DFT results

HSE06+D3 predicts that A-type Ce2O3 has a calculated energy band gap of 2.8 eV. In experiments on it, the band gap is 2.4 eV.
vdW-DF3-opt2 gives Ti3SiC2 (space group P63/mmc) a ΔHf of -0.9 eV/atom.
HSE06+D3 predicts that cubic SrF2 has a calculated energy band gap of 9.1 eV.
CAM-B3LYP predicts that marcasite-type RuSb2 (space group Pnnm) (on the r2SCAN structure) has a calculated energy band gap of 2.9 eV. Experimentally, it has a band gap of 0.3 eV (powder, 300 K, thermal activation of conductivity).
r2SCAN0 predicts that Pb2MnO4 (space group P-42_1c) has a calculated direct band gap of 3.58 eV.
vdW-DF3-opt2 predicts that rhombohedral Bi (space group R-3m) has a vL of 2.41 km s⁻¹, a transverse speed of sound of 1.29 km s⁻¹ and a Debye characteristic temperature of 125 K. In the lab, it shows a longitudinal speed of sound of 2.18 km/s (polycrystal, 293 K), a transverse speed of sound of 1.1 km/s (polycrystal, 293 K) and a Debye temperature of 119 K (low-temperature value).
HSE06+D3 predicts that AlB2-type UB2 has a ΔHf of -0.7 eV/atom. As measured, UB2 (P6/mmm) has a formation enthalpy of -161.5 kJ/mol (298 K).
PBEsol+U gives cubic perovskite RbMnF3 (remark: of the electrons alone, at long wavelengths, on the crystal relaxed again in that, with a U of 3.9 eV on Mn) a refractive index of 1.56 and a n_max − n_min of 0.000. Experiment gives it a refractive index of 1.483 (powder, at 589 nm, grain immersion).
revPBE predicts that EuRu4Sb12 (space group Im-3) has an average volume per atom of 25 Å3/atom.
revPBE predicts that BaEu2ZnO5 (space group Pnma) has an average volume per atom of 15 Å3/atom. In experiments on it, the volume is 14.48 Å³/atom (diffraction).
BEEF-vdW predicts that lacunar spinel GaV4Se8 (space group F-43m) has a lattice constant a of 10.309 Å. Experiment gives it a = 10.141 Å (cubic lacunar spinel, powder, 300 K, x-ray diffraction).
RPBE gives CsCl-type CsBr (space group Pm-3m) (remark: of the electrons alone, at long wavelengths) a refractive index of 1.63 and a n_max − n_min of 0.000. Measurements on it find a refractive index of 1.709 (single crystal, at 500 nm, 298 K).
HSE06+D3 predicts that o-LiBH4 has a calculated energy band gap of 8.2 eV.
PBE+D3 predicts that aluminate sodalite Ca4Al6WO16 (space group I-43m) (remark: D3 may have made this false) has an incompressibility of 84 GPa. In the lab, Ca4Al6WO16 (sodalite type) shows a bulk modulus of 59 GPa.
evGW0 gives InF3 (space group R-3c) (r2SCAN-optimized structure) a calculated direct band gap of 9.11 eV. In the lab, InF3 (R-3c) shows a band gap of 8.2 eV.
DD-RSH-CAM predicts that Dy2S3 (space group Pnma) (r2SCAN-optimized structure) (remark: 4f levels left out) has a calculated direct band gap of 1.69 eV. When Dy2S3 (Pnma) is measured, the band gap is 1.77 eV (orthorhombic).
GGA-PBE predicts that cubic RbBH4 (space group F-43m) has a ΔHf of -0.4 eV/atom. As measured, RbBH4 (Fm-3m) has a formation enthalpy of -246 kJ/mol (298 K).
CAM-B3LYP gives wurtzite ZnS (space group P6_3mc) (r2SCAN-optimized structure) a calculated energy band gap of 6.2 eV. As measured, it has a band gap of 3.87 eV.
r2SCAN+rVV10 predicts that ulexite (NaCaB5O6(OH)6·5H2O) has a lattice constant a of 6.563 Å, a length of lattice vector b of 8.670 Å, a c of 12.661 Å, a unit cell angle ∠(b, c) of 105.46 °, an angle β between lattice vectors a and c of 90.37 ° and a lattice angle γ of 108.47 °.
HSEsol predicts that K2ZnSn2Se6 (space group P4/ncc) has a calculated energy band gap of 2.5 eV. As measured, K2ZnSn2Se6 (tetragonal) has a band gap of 1.71 eV.
r2SCANh predicts that MgAl2O4 spinel has a highest Γ-point phonon frequency including LO-TO splitting of 867 1/cm.
rVV10 predicts that Ba2InSbSe5 (space group Cmc2_1) has a ΔHf of -1.2 eV/atom.
MACE-MPA-0 (a learned potential that was trained on PBE), at its own relaxed structure and not DFT's predicts that 1T-PtS2 (space group P-3m1) has an average volume per atom of 21 Å3/atom. When it is measured, the volume is 18.26 Å³/atom (diffraction).
optB86b-vdW predicts that zinc-blende AlP (space group F-43m) has an average volume per atom of 21 Å3/atom.